Li3NiMn4O8 in #166 | r2SCAN+rVV10 | net spin moment: 0.6 μB/atom
SrCa2Ti3N6 in C2/m | r2SCAN | volume per atom: 12 Å3/atom
PdVF7 in #2 | r2SCAN+U | net spin moment: 0.0 μB/atom
KHSO4 in #76 | r2SCAN | theoretical density: 2.08 g/cc | formation energy with respect to competing phases: 19 meV/atom | cohesive energy: 4.15 eV/atom; vs measured: KHSO4 (mercallite, Pbca): density 2.31 g/cm³
PbFCl-type CaBrF in P4/nmm | DD-r2SCANH with spin-orbit coupling | computed VBM–CBM gap: 8.0 eV
Nd2Ta2O7Cl2 in #12 | HSE06 (remark: 4f levels left out) | computed VBM–CBM gap: 4.7 eV
AuGaBr4 in #20 | r2SCAN | volume per atom: 37 Å3/atom
AgVSe2 in #8 | r2SCAN+rVV10 | volume per atom: 21 Å3/atom
Ba2Mn2BiAs3 in #44 | r2SCAN | maximum local magnetic moment: 4.03 μB | energy change from FM to the most stable non-FM ordering: -399.5 meV per magnetic atom
Mg3Zr2Cl2F12 in #12 | r2SCAN | heat of formation: -3.7 eV/atom
LuNi3 in R-3m | PBE | net spin moment: 0.1 μB/atom
Sr2InTaO6 in #87 | r2SCAN | volume per atom: 13 Å3/atom; vs measured: volume 13.68 Å³/atom (diffraction)
Li4Cr3MoO8 in #166 | HSE06 | heat of formation: -2.2 eV/atom
Cs2TlF5 in Cmcm | HSE06 | computed VBM–CBM gap: 5.0 eV
MnTcO3 in #161, j: 0.3, double counting: following, kelvin: 600 | PBEsol+DMFT at 600 K with J = 0.3 eV, paramagnetic | charge gap of the paramagnetic DMFT solution: 0.4 eV | maximum single-axis long-lived local moment of the paramagnetic phase from DMFT: 4.7 μB | maximum instantaneous local moment along a single axis (DMFT): 4.77 μB
K3SbO4 in #13 | HSE06 | computed VBM–CBM gap: 3.7 eV
Eu3BPO7 in #8 | a learned potential, which relaxed it where DFT didn't | equilibrium volume predicted by a machine-learned interatomic potential: 13.62 Å3/atom | ΔE_f (MLIP-only relaxation): -3.199 eV/atom | energy relative to competing phases after MLIP-only relaxation: 42 meV/atom
Rb2In3 in I4/mmm | HSE06 | computed minimum direct band gap: 0.49 eV
Mn2TlAsTe in #107, double counting: following, kelvin: 600 | PBEsol+DMFT at 600 K | proportion of states on the magnetic ions at the poorer edge of the DMFT band gap, defined as 0 if the gap is absent or set by a broad band: 19 %
Na3ZnH5 in #140 | r2SCAN | volume per atom: 12 Å3/atom
RbCoGe2O6 in #63 | r2SCAN+rVV10 | net spin moment: 0.0 μB/atom
CaLa2NiO6 in Cmc21 | r2SCAN+U | maximum local magnetic moment: 1.84 μB | saturation magnetisation μ_0M_s: 0.15 T
CsMgFeS3 in #63 | r2SCAN+rVV10 | theoretical density: 3.47 g/cc | cohesive energy: 4.01 eV/atom
U2SbN2 in #139 | PBE | maximum local magnetic moment: 1.22 μB | saturation magnetisation μ_0M_s: 0.38 T | absolute DOS spin polarization at E_F: 100 % | energy change from FM to the most stable non-FM ordering: 33 meV per magnetic atom